compound; symmetry; case; theory; remark; theoretical Eg^dir [eV]; expt.
NaInS2; R-3m; -; mBJ; -; 3.383; -
indium(III) sulfide (In2S3); -; nanosheet; r2SCAN+rVV10; -; 1.562; -
Sb4Se3Te3; -; sheet, -3% biaxial strain in its plane; HSE06@PBE; -; 0.833; -
tantala (Ta2O5); Pmm2; +1% biaxial strain in the (100) plane; PBE; -; 2.696; unstrained Ta2O5 (Amm2): band gap 4.0 eV (powder, diffuse reflectance)
Hg2ZnTe3; Imm2; +1.5% biaxial strain in the (010) plane; r2SCAN; doubtful: the gap is so narrow that the bands may be crossed or inverted; 0.040; -
Ge; P43212; -; r2SCAN; -; 0.730; -
ScAlN2; C2/m; -0.8% biaxial strain in the (010) plane; B3LYP; -; 3.349; -
Sb4S3SeTe2; -; nanosheet, +1.2% uniaxial strain in its plane, at right angles to a shortest lattice vector; LDA; -; 1.000; -
tungsten disulphide (WS2); P63/mmc; +1.5% biaxial strain in the (0001) plane; PBE; -; 1.635; unstrained WS2 (P63/mmc): smallest direct gap 2.0 eV (300 K, A exciton transition energy, exciton binding not added)
orthorhombic zinc silicon nitride; -; +0.5% biaxial strain in the (001) plane; PBEsol+D3; -; 3.800; -
zirconium diselenide (ZrSe2); P42/nmc; -; HSEsol; -; 1.187; ZrSe2 (P-3m1): smallest direct gap 1.61 eV
Cd2ZnTe3; P3m1; P3m1 order with 33% unlike pairs; PBE+D3(BJ); -; 0.612; -
Pb2TiSnO6; Pmm2; -0.75% biaxial strain in the (001) plane; HSE06; -; 3.409; -
CuBiF4; R-3m; -; PBEsol0; -; 3.493; -
thenardite (sodium sulphate); -; +3% biaxial strain in the (001) plane; r2SCAN; -; 5.790; -
Zn4InScO7; P63/mmc; on the lattice of Zn4InGaO7; PBE; -; 1.316; -